DFT results

[isotropic Eliashberg theory in r²SCAN] Hg3Dy2 in #139: Tc (isotropic Migdal–Eliashberg) = 0.2 K
[r²SCAN+rVV10] W2Bi2O9 in #60: compression modulus = 78 GPa
[r²SCAN] NbAs in Pnma: enthalpy of formation = -0.72 eV/atom
[r²SCAN] BiGa2Ba5 in #140: ρ = 5.17 g/cc, energy above the convex hull of competing phases = -6 meV/atom, E_coh per atom = 2.91 eV/atom, total density of states (TDOS) at EF = 0.45 per eV per atom
[HSE] GaC3NH12 in #160: calculated energy gap = 6.87 eV
[optB86b-vdW] GaCuSr2 in #160: mean atomic volume = 32.2 A^3/atom
[r²SCAN] CuSb in #194: r2SCAN electron-phonon resistivity at 300 K in the lowest-resistivity direction = 12.43 μΩ cm, r2SCAN electrical resistivity anisotropy ratio (max/min) = 1.05, phonon-limited resistivity at 77 K from the Ziman formula (r2SCAN) = 2.62 μΩ cm, r2SCAN relative temperature coefficient of the electron-phonon resistivity, d(ln ρ)/dT, at 300 K = 0.345 % per K, electron transport lifetime τtr at 300 K (Drude model, r2SCAN) = 6.4 fs, intraband plasma energy at the r2SCAN level = 7.71 eV
[HSE] WZnSrBaO6 in #82: calculated minimum direct band gap = 4.61 eV, calculated band gap in the presence of spin-orbit coupling = 4.47 eV [experiment: WZnSrBaO6 (Fm-3m): band gap = 3.5 eV (powder, 295 K, diffuse reflectance)]
[r²SCAN+U] CuCd2P2O8 in #2: phonon mean free path at 50% cumulative lattice thermal conductivity at 300 K (BTE, r2SCAN+U) = 33.1 nm, Γ_4ph/Γ_total of heat-carrying phonons at 300 K (r2SCAN+U, BTE) = 15.0 %, r2SCAN+U lattice thermal conductivity at 300 K for a grain size of 50 nm, normalized to the bulk value = 59.7 %
[r²SCAN] Zn4MgO5 in #36: maximum thickness-extensional electromechanical coupling k_t² = 9.8 %, highest longitudinal piezoelectric charge constant = 12.8 pC/N, maximum longitudinal piezoelectric constant e33 = 1.32 C/m², highest e31,f of a substrate-clamped film = 1.33 C/m², maximum piezoelectric voltage constant g33 = 124.6 mV m/N, maximum piezoelectric energy-harvesting FOM (e31,f)²/(ε_0ε_r) = 20.6 GPa
[r²SCAN] wurtz-stannite CdCu2SiS4: calculated minimum direct band gap = 1.44 eV [experiment: optical gap = 2.52 eV (at an unstated temperature, by diffuse reflectance spectroscopy)]
[r²SCAN] Pd4SrSi2(211) slab in #136: surface energy per unit area = 1.11 J/m2